Computed values

compound & symmetry & case & theory & remark & result & experiment \\
\hline
diamond cubic Si & Fd-3m & neutral Cu interstitial, 32-atom cell, from the pure elements & SevenNet-0 (machine-learned potential) & - & defect formation enthalpy ΔH$_f$ 0.7 eV & - \\
CuAl$_2$ & P$\bar{3}$m1 & $\mathrm{Pd_{Cu}}$, on 1 of 9 sublattice sites & DFT-LDA & doubtful: it includes the strain energy of another functional's geometry & substitution energy E$_{sub}$ -1.4 eV & - \\
WNbS$_4$ & Cm & 2D sheet, N = 2 layers & optB86b-vdW & - & calculated band gap 0.0 eV & - \\
palladium & Fm$\bar{3}$m & (001) surface, slab thickness = 3.9 Å & DFT (PBE) & - & WF 5.1 eV & Pd (Fm-3m): work function = 5 eV (photoelectric) \\
WTe2 & Pmn21 & sheet, 2 layers & optB86b-vdW & - & calculated band gap 0.0 eV & WTe2 (1T' monolayer, Pmn21): band gap = 0.06 eV (monolayer, film, ARPES) \\
graphite (C) & P63/mmc & B substituting for C (site 1 of 2), 1 in 36 & rev-vdW-DF2 & - & a 2.477 Å; lattice parameter c 6.624 Å; average distance from the impurity site to the 3 nearest atoms 1.482 Å; relative change in mean atomic volume 1.501 % & - \\
TiAgGe & P$\bar{6}$2m & - & DFT (PBE) & - & V/N 17 Å^3/atom & - \\
Al$_2$Au$_2$Th & Cmme & $\mathrm{Ag_{Au}}$ (5-fold site), on 1 of 12 sublattice sites & DFT (r2SCAN) & - & a 6.213 Å; length of lattice vector b 6.228 Å; lattice parameter c 10.42 Å; average distance from the impurity site to the 5 nearest atoms 2.581 Å; relative change in mean atomic volume 0.190 % & - \\
Ti2TaWN4 & P3m1 & B substituting for N (next to 3 Ti and 3 W), 1 in 16 & WC & doubtful: it includes the strain energy of another functional's geometry & substitution energy E$_{sub}$ 2.3 eV & - \\
Al$_3$Li & I4/mmm & (100) surface, slab thickness = 12.1 Å & DFT (PBE) & - & WF 4.1 eV & - \\
PtS & P42/mmc & (101) surface, 12.1 Å film & DFT (PBEsol) & - & electron affinity 4.9 eV & - \\
magnesium metasilicate & R3c & $\mathrm{V_{Si}}^{0}$, 40-atom simulation cell, with respect to the elemental phases & DFT (PBE) & doubtful: it includes the strain energy of another functional's geometry & defect formation enthalpy ΔH$_f$ 13.1 eV & - \\
TiZrSi$_4$ & Amm2 & (010) surface, slab thickness = 3.6 Å & DFT (PBEsol) & - & DOS within ~0.2 eV of E$_F$ 0.956 states/eV per atom & - \\
RuCoGeSi & P4mm & (110) surface, slab thickness = 6.6 Å & DFT (PBEsol) & - & DOS within ~0.2 eV of E$_F$ 0.824 states/eV per atom; spin polarization near the Fermi level -12.77 %; maximum atom-resolved spin moment 0.544 μ_B & - \\
Ru2N & R-3m & (11-20) surface, 6.9 Å film & DFT (PBE) & - & WF 5.6 eV & - \\
PtSTe & P3m1 & neutral Pt vacancy, 27-atom cell, from the pure elements & SevenNet-0 (machine-learned potential) & doubtful: it includes the strain energy of another functional's geometry & defect formation enthalpy ΔH$_f$ 0.6 eV & - \\
MoNb & Pm$\bar{3}$m & - & DFT (PBE) & - & a 3.225 Å; mass per unit volume 9.354 g/cm3; average nearest-neighbor distance 2.792 Å; shortest interatomic contact 2.792 Å & - \\
TaHfSi$_2$ & P4/mmm & $\mathrm{V_{Hf}}^{0}$, 32-atom simulation cell, with respect to the elemental phases & DFT (PBEsol) & - & defect formation enthalpy ΔH$_f$ 2.8 eV & - \\
Ga$_2$AlSe$_2$S & - & 2D sheet & DFT-LDA & - & ionization energy 6.0 eV & - \\
Ge6S3Se2Te & P3m1 & neutral Se vacancy (site 1 of 2), 36-atom cell, from the pure elements & MACE-MPA-0 (machine-learned potential) & - & defect formation enthalpy ΔH$_f$ 1.9 eV & - \\
nickel disilicide & P$\bar{3}$m1 & (11$\bar{2}$0) surface, slab thickness = 7.1 Å & DFT (PBEsol) & - & average nearest-neighbor distance 2.270 Å; z$_{max}$ − z$_{min}$ of the slab's atomic positions 5.477 Å; shortest interatomic contact 2.200 Å & - \\
AuAgTe & Cmcm & - & DFT (PBEsol) & - & a 4.403 Å; length of lattice vector b 8.592 Å; lattice parameter c 7.787 Å; mass per unit volume 9.750 g/cm3; average nearest-neighbor distance 2.693 Å; shortest interatomic contact 2.689 Å & - \\
VO2(B) & C2/m & (001) surface, 18.5 Å film & r2SCAN+D3(BJ)-ATM & doubtful: it includes the strain energy of another functional's geometry & E$_{surf}$ 0.7 J/m² & - \\
B2 AlIr & Pm$\bar{3}$m & - & DFT (PBEsol) & - & a 2.991 Å; mass per unit volume 13.61 g/cm3; average nearest-neighbor distance 2.590 Å; mean interatomic distance between iridium and its 8 nearest neighbouring atoms 2.590 Å & a = 2.983 Å (CsCl type), density = 13.709 g/cm³ (X-ray) \\
TiZrC$_2$ & R$\bar{3}$m & (11$\bar{2}$0) surface, slab thickness = 8.0 Å & DFT (PBE) & - & WF 3.7 eV & - \\
Cu$_3$Au$_2$ & C2/m & - & PW91 & - & DOS within ~0.2 eV of E$_F$ 0.262 states/eV per atom & - \\
NiCo2S4 & Fd-3m & - & DFT (r2SCAN) & - & DOS within ~0.4 eV of E$_F$ 0.533 states/eV per atom & - \\
YAlN2 & P4/mmm & - & DFT (r2SCAN) & - & V/N 12 Å^3/atom & - \\
Sb4Se3Te3 & Pm & neutral Te-on-Se antisite (site 1 of 6), 40-atom cell & PBE+D3(BJ) & doubtful: the result may have an error that comes from the set-up or the analysis & mean outward relaxation of the nearest neighbours around the defect 0.019 Å & - \\
SnHfS$_2$Se$_2$ & Pm & 2D sheet, N = 2 layers & PBE+D3(BJ) & doubtful & WF 5.8 eV & - \\
Zr$_2$Hf$_3$N$_5$ & C2/m & $\mathrm{V_{N}}^{0}$ (next to 2 Hf and 4 Zr), 30-atom simulation cell, with respect to the elemental phases & DFT (PBEsol) & - & defect formation enthalpy ΔH$_f$ 3.5 eV & - \\
gupeiite (triiron silicide) & - & (110) surface, slab thickness = 3.9 Å & DFT (PBE) & - & net spin moment 1.7 μ_B/atom & - \\